DFT results

1. Bi2Mg2Sr (P-3m1, no. 164): r2SCAN+D3(BJ) atomic volume 32 Å³ per atom
2. cubic PbCsF3 (Pm-3m, no. 221), +1% [111] uniaxial strain: DFT-LDA atomic volume 21 Å³ per atom [experiment: unstrained PbCsF3 (Pm-3m): volume = 22.12 Å³/atom (diffraction)]